DFT results

Q: What does PET-OMat-S (machine-learned potential) give for Ag6InSn [P4/mmm]?
A: The K_0 is 74 GPa.

Task: estimate the BLYP result for Zr2GeSiS2 [P-4m2].
Answer: K_0 106 GPa

In the lab, unstrained NiAl (Pm-3m) shows a density of 5.86 g/cm³.
Task: estimate the DFT-PBEsol result for NiAl [R-3m] (+4.5% biaxial strain in the (0001) plane).
Answer: unit-cell parameter a 2.822 Å, unit cell dimension c 11.31 Å, ρ_calc 5.470 g/cm³, mean nearest-neighbor separation 2.492 Å, distance from aluminum to the closest atom in its first coordination shell 2.492 Å and longest center-to-vertex distance in the Al coordination polyhedron 2.822 Å

Task: estimate the GW (G0W0@LDA) result for CaMgS2 [P4/mmm].
Answer: theoretical electronic band gap 3.61 eV

Experiment gives TiO2 (P42/mnm) a volume of 10.39 Å³/atom (300 K, diffraction).
Q: What does PET-OMat-S+D3(BJ) (machine-learned potential) give for rutile TiO2?
A: The V/N is 10.5 Å3/atom.

Q: What does MACE-MPA-0 (machine-learned potential) give for BaAl2HfO6 [P4/mmm]?
A: The V/N is 10.8 Å3/atom.

Task: estimate the DFT-PBEsol result for SnGe6C [P3m1] (+3% uniaxial strain along [0001], other dimensions held).
Answer: near-Fermi-level density of states (DOS, window half-width ≈ 0.2 eV) 0.077 states/eV per atom, strain energy 9.952 meV per atom and axial stress under uniaxial loading (tensile positive) 4.886 GPa

Task: estimate the DFT-PBE result for GaAlN2 [P3m1].
Answer: total-energy difference E − E_Pmc21 5.42 meV per atom

Q: What does DFT-PBEsol give for LaSiGeTaO8 [I-4m2] (-1.5% biaxial strain in the (100) plane)?
A: The orientationally averaged effective hole mass (harmonic average) is 0.902 m0 and the ⟨σ_∥⟩ (tension positive) is -7.310 GPa.

As measured, unstrained SnO2 (P42/mnm) has a volume of 11.91 Å³/atom (diffraction).
Task: estimate the DFT-PBE result for cassiterite (SnO2) (-1% biaxial strain in the (001) plane).
Answer: V/N 12.4 Å3/atom

Task: estimate the DFT-PBE result for Al3As2Sb [P3m1].
Answer: lowest zone-centre optic mode frequency (negative when imaginary) 54.15 1/cm

Q: What does DFT-r2SCAN give for a 2D sheet of HfSSe?
A: The theoretical electronic band gap is 1.24 eV.

Q: What does MACE-MPA-0 (machine-learned potential) give for Ti2AlN3 [P63mc]?
A: The K_0 is 191 GPa.

Task: estimate the DFT (LDA) result for Cs2TaNbO6 [P4/mmm].
Answer: V/N 13.4 Å3/atom

Q: What does revPBE give for TaPbSe2 [P-6m2] (at 4 GPa)?
A: The near-Fermi-level density of states (DOS, window half-width ≈ 0.2 eV) is 0.418 states/eV per atom and the avg. Fermi velocity v_F is 4.997 10⁵ m/s.

Task: estimate the DFT-PBEsol result for Hf3Si3N8 [Pm] (on the lattice of Ge3Si3N8).
Answer: mean nearest-neighbor separation 1.818 Å and Hf-site bond length averaged over the 4 nearest neighbours 1.978 Å

Q: What does DFT-HSE06 give for LaCuS2 [P21/c] (+1% uniaxial strain along [010])?
A: The theoretical E_g^dir is 2.170 eV.

When HfSiO4 (amorphous) at ambient pressure is measured, the band gap is 6.0 eV.
Task: estimate the PBE0@PBE result for HfSiO4 [P-4m2] (at 5 GPa).
Answer: theoretical electronic band gap 4.75 eV

Task: estimate the DFT-PBEsol result for ZrO2 [Pca21] (-3% biaxial strain in the (001) plane) (remark: doubtful).
Answer: orientationally averaged effective hole mass (harmonic average) 1.570 m0

Task: estimate the DFT-PBE result for RuCo2Ni2Si10 [R3m].
Answer: theoretical electronic band gap 0.00 eV

Task: estimate the DFT-PBEsol result for CrTaSe4 [Cmmm].
Answer: magnetic moment per atom 0.46 μB per atom

Task: estimate the DFT-PBE result for AuScTi2O6 [Pmm2] (on the lattice of AuScZr2O6).
Answer: theoretical E_g^dir 1.741 eV

Task: estimate the DFT-PBE result for Na3ClI2 [P-3m1] (+3% biaxial strain in the (0001) plane).
Answer: V/N 31.6 Å3/atom

Q: What does revPBE give for Ti3Co3Ge2Si [P-6]?
A: The DOS at the Fermi level is 0.828 states/eV per atom.

Q: What does PET-OMAD-S+D3(BJ) (machine-learned potential) give for SrPbHfTiO6 [Pmmm] (-3% biaxial strain in the (001) plane)?
A: The strain energy is 26.27 meV per atom and the ⟨σ_∥⟩ (tension positive) is -11.68 GPa.

Task: estimate the LAK result for V3WO8 [Cmmm].
Answer: near-Fermi-level density of states (DOS, window half-width ≈ 0.4 eV) 0.279 states/eV per atom, spin polarisation of the electronic states near the Fermi level 99.07 % and maximum local spin moment 1.701 μ_B

Task: estimate the DFT (LDA) result for ZrTaGe2 [Pmm2] (on the lattice of TiTaGe2).
Answer: theoretical electronic band gap 0.00 eV

Q: What does DFT (LDA) give for WMo [Cmme]?
A: The near-Fermi-level density of states (DOS, window half-width ≈ 0.2 eV) is 0.533 states/eV per atom and the avg. Fermi velocity v_F is 7.350 10⁵ m/s.

Q: What does PBE+D3(BJ) give for K8Te3Se [Pm-3m] (remark: without LO-TO splitting)?
A: The highest Γ-point phonon frequency is 149 1/cm.

Q: What does rigid-ion Morse (force field) give for MgZnO2 [P-4m2]?
A: The V/N is 11.9 Å3/atom.

Task: estimate the SevenNet-0 (machine-learned potential) result for RuTa3O8 [R-3].
Answer: modulus of rigidity (Hill average) 68.16 GPa, Young's modulus (Voigt–Reuss–Hill average) 185.8 GPa, elastic tensor component C11 310.9 GPa, elastic tensor component C12 194.0 GPa, elastic tensor component C13 164.5 GPa and elastic tensor component C33 374.3 GPa

Task: estimate the PET-OMAD-S (machine-learned potential) result for RbSn2AsBr2 [P-6m2].
Answer: V/N 31.0 Å3/atom